* (001)-oriented theta-Al2O3 surface, 16.5 Å film: DFT (PBE) ionization potential 6.56 eV
* (11-20)-oriented Al3NPAs surface [P3m1], 5.5 Å film: DFT-LDA ionization potential 5.42 eV
* WSSe, neutral V_Se center in a sheet, 36-atom cell: DFT (PBEsol) (remark: doubtful) ionization potential 5.18 eV
* (100)-oriented Ca4PSbO surface [I4mm], 4.5 Å film: DFT-LDA ionization potential 2.30 eV
* rhombohedral MoS2, 2D sheet, 1 layer: PBE+D3(BJ) ionization potential 5.92 eV [experiment: MoS2 (2H monolayer, P63/mmc): ionisation energy = 6.02 eV (monolayer, UPS)]
* h-GaTe, 2D sheet, 1 layer: DFT-LDA ionization potential 5.47 eV [experiment: GaTe (C2/m): ionisation energy = 4.95 eV]
* (110)-oriented ZrSSe surface [Imma], 5.3 Å film: DFT (PBE) ionization potential 5.79 eV
* (111)-oriented cubic Ag2O surface [Pn-3m], 8.1 Å film: BLYP ionization potential 4.87 eV
* (001)-oriented MoCaO4 surface [I4_1/a], 13.8 Å film: DFT (PBE) ionization potential 7.10 eV
* HfS2, 2D sheet: HSE06 hybrid DFT ionization potential 7.01 eV
* (111)-oriented c-Si surface, 9.5 Å film, hydrogen-capped: DFT (PBEsol) ionization potential 4.80 eV
* Ti2N2ClBr, neutral Cl-on-Br antisite in a sheet, 24-atom cell: DFT (PBE) (remark: doubtful) ionization potential 6.29 eV